Computed values

Crystal, Space group, System, Theory, Remark, Calculated minimum direct energy gap [eV], expt.
GaInPSb, "P3m1, No. 156", at 3 GPa, HSE06+D3(BJ), -, 0.856, -
NbLiO3, "P4mm, No. 99", -, GW (G0W0 from PBE), -, 4.217, "NbLiO3 (R3c): smallest direct gap 4.0 eV (single crystal, 298 K, direct transition)"
1T-HfS2, P-3m1, +2% uniaxial strain along [1-100], HSE06@PBE, -, 2.763, -
Si2N2O, "Cmc21, No. 36", -, PBE0@PBE, -, 7.150, -
MoSe2, -, "two-dimensional crystal, +3% equibiaxial in-plane strain", MS2, -, 1.253, -
CuLi3B4C4, "P2/m, No. 10", -, DFT (PBEsol), doubtful: the gap is so narrow that the bands may be crossed or inverted, 0.268, -
Ag3AsS3, "R3c, No. 161", [0001] axis strained uniaxially by -1.5%, DFT-LDA, -, 1.343, unstrained Ag3AsS3 (R3c): smallest direct gap 2.17 eV (optical absorption)
zinc blende BeS, -, -, DFT (PBEsol), -, 5.536, -